Calculated properties

HSE06@PBE gives Bi2 Cl1 O4 Y1 (P4/mmm) a calculated lowest direct band-gap energy E_dir of 2.770 eV. PBE+U predicts that Li2 O3 Si1 (Cmc2_1) has a calculated lowest direct band-gap energy E_dir of 5.618 eV. HSE06@PBE gives zinc-blende CdTe (F-43m) (+1% biaxial strain in the (001) plane) a calculated lowest direct band-gap energy E_dir of 1.385 eV. Experiment gives unstrained CdTe (F-43m) a band gap of 1.5 eV (bulk). GW (G0W0@PBEsol) predicts that C1 Ca1 N2 (R-3m) has a calculated lowest direct band-gap energy E_dir of 6.149 eV. HSE06 predicts that CaC2-I (I4/mmm) (+1.5% uniaxial strain along [110]) has a calculated lowest direct band-gap energy E_dir of 3.657 eV. MS2 predicts that hexagonal diamond Si (+1% uniaxial strain along [11-20]) has a calculated lowest direct band-gap energy E_dir of 1.555 eV. In experiments on unstrained Si (phase not stated), the smallest direct gap is 3.4 eV (4.2 K, at the Γ point). WC predicts that Mg2 Sb2 Sr1 (P-3m1) (+2% biaxial strain in the (0001) plane) has a calculated lowest direct band-gap energy E_dir of 1.178 eV. GW (G0W0@PBE) gives Mg1 O2 Zn1 (P4/mmm) (+4.5% shear strain between [001] and [100]) a calculated lowest direct band-gap energy E_dir of 4.258 eV. Measurements on Mg1 O2 Zn1 (alloy, P63mc) find a band gap of 4.5 eV (film). GW (G0W0@PBE) predicts that rhombohedral perovskite KNbO3 (-1.5% biaxial strain in the (0001) plane) has a calculated lowest direct band-gap energy E_dir of 4.123 eV. PBE+D3 predicts that Al2 P1 Sb1 (P-4m2) (+0.75% uniaxial strain along [001]) has a calculated lowest direct band-gap energy E_dir of 0.632 eV. HSE06 predicts that As1 Ga4 P3 (R3m) has a calculated lowest direct band-gap energy E_dir of 2.150 eV. PBE+D3(BJ) predicts that tetragonal SiS2 (I-42d) (-3% biaxial strain in the (001) plane) has a calculated lowest direct band-gap energy E_dir of 2.860 eV.